{"compound": "Nb2SnPbO6", "space_group": "P4/mmm", "method": "MACE-MPA-0 (machine-learned potential)", "remark": "without LO-TO splitting", "highest-frequency Γ mode without LO–TO splitting [cm⁻¹]": 472}
{"compound": "purple plague (Al2Au)", "space_group": "Fm-3m", "system": "at a pressure of 3 GPa", "method": "PET-OMat-S (machine-learned potential)", "volume [Å^3/atom]": 18.0, "expt.": "Al2Au (Fm-3m) at ambient pressure: volume 18.00 Å³/atom (diffraction)"}
{"compound": "ZnMgSeTe", "space_group": "Pmm2", "system": "(001) in-plane biaxial strain of +1.5%", "method": "r2SCAN", "volume [Å^3/atom]": 27.9}
{"compound": "VGe2Sb", "space_group": "R3m", "method": "PBE+SOC", "electronic density of states near the Fermi level (within about 0.2 eV) [states/eV per atom]": 0.745, "mean Fermi velocity ⟨vF⟩ [10⁵ m/s]": 2.484}
{"compound": "cinnabar-phase CdTe", "method": "Stillinger-Weber (force field)", "bulk modulus B [GPa]": 25, "expt.": "CdTe (zincblende, F-43m): bulk modulus 42.5 GPa (ultrasonic)"}
{"compound": "VO2", "space_group": "I4/mmm", "system": "(100) in-plane biaxial strain of -1%", "method": "PBEsol", "volume [Å^3/atom]": 23.0, "expt.": "unstrained VO2 (P21/c): volume 9.84 Å³/atom (diffraction)"}
{"compound": "NbMoS3Se", "space_group": "P3m1", "method": "LDA", "heat of formation [eV atom⁻¹]": -1.12}
{"compound": "NbTa2N3", "space_group": "P63/mmc", "method": "PBE", "heat of formation [eV atom⁻¹]": -1.17}
{"compound": "NbTaLi2O6", "space_group": "R-3", "system": "ε_[11-20] = -1%, uniaxial", "method": "PBEsol", "remark": "doubtful", "reciprocal of the direction-averaged inverse hole effective mass [m₀]": 1.669}
{"compound": "Zr2TiY", "space_group": "P3m1", "system": "(0001)-plane biaxial strain: -1.5%, cell clamped out of plane", "method": "r2SCAN", "electronic density of states near the Fermi level (within about 0.4 eV) [states/eV per atom]": 1.125}
{"compound": "Al2CuIrRu2", "space_group": "P4/mmm", "method": "SevenNet-0 (machine-learned potential)", "volume [Å^3/atom]": 13.7}
{"compound": "ordered Sc0.5In0.5N", "space_group": "P3m1", "system": "(0001) in-plane biaxial strain of -1%", "method": "revPBE+D3(BJ)-ATM", "volume [Å^3/atom]": 14.8}
{"compound": "GeSb2S4", "space_group": "R-3m", "method": "SevenNet-l3i5 (machine-learned potential)", "volume [Å^3/atom]": 23.7}
{"compound": "Ga4P2AsSb", "space_group": "P-42m", "method": "PBE", "heat of formation [eV atom⁻¹]": -0.28}
{"compound": "ordered TiSi0.5Ge1.5", "space_group": "C222", "system": "(001) in-plane biaxial strain of +1%", "method": "PBEsol", "remark": "doubtful: the average over energy may be far from the value at the Fermi level itself, and can even change the other way", "electronic density of states near the Fermi level (within about 0.4 eV) [states/eV per atom]": 0.360}
{"compound": "Mn2P2S3Se3", "space_group": "R3", "system": "(0001)-plane biaxial strain: +1%, cell clamped out of plane", "method": "r²SCAN+rVV10", "mean nearest-neighbour distance [angstrom]": 2.217, "minimum first-shell distance around Mn [angstrom]": 2.624, "first-shell Mn bond distance (max.) [angstrom]": 2.726}
{"compound": "ordered CdS0.6Se0.4", "space_group": "R3m", "method": "PBEsol+D3", "heat of formation [eV atom⁻¹]": -0.63}
{"compound": "Sc3BAl2N6", "space_group": "Amm2", "method": "r2SCAN", "ρ [g/cm³]": 3.496, "mean nearest-neighbour distance [angstrom]": 1.850, "unit-cell parameter a [angstrom]": 4.483, "b-axis length [angstrom]": 3.349, "c-axis lattice parameter [angstrom]": 17.95, "average of the 5 shortest interatomic distances from the B site [angstrom]": 1.967}
{"compound": "SnO2", "space_group": "Pca21", "system": "lattice fixed to that of ZrO2", "method": "HSE06@PBE", "computed E_gap [eV]": 3.09, "expt.": "unstrained SnO2 (rutile, P42/mnm): band gap 3.7 eV"}
{"compound": "BiGaNi2", "space_group": "Pmc21", "system": "ε_[001] = -2.4%, uniaxial", "method": "LDA", "volume [Å^3/atom]": 15.5}
{"compound": "GaLuO3", "space_group": "C2/m", "method": "PBE", "volume [Å^3/atom]": 13.2}
{"compound": "Ga2BAs2Sb", "space_group": "Cm", "method": "PET-OMat-S (machine-learned potential)", "remark": "without LO-TO splitting", "highest-frequency Γ mode without LO–TO splitting [cm⁻¹]": 572}
{"compound": "Hf2CoNi3Si4", "space_group": "C222", "system": "-2% uniaxial strain along [100]", "method": "PBEsol", "electronic density of states near the Fermi level (within about 0.2 eV) [states/eV per atom]": 0.574, "spin polarisation near the Fermi level [%]": 8.13, "maximum local spin moment [μB]": 0.378, "strain energy per atom [meV atom⁻¹]": 3.939, "uniaxial stress (+ tensile, − compressive) [GPa]": -4.842}
{"compound": "2H-WSSe", "space_group": "P63mc", "method": "PBE+D3(BJ)", "volume [Å^3/atom]": 18.6}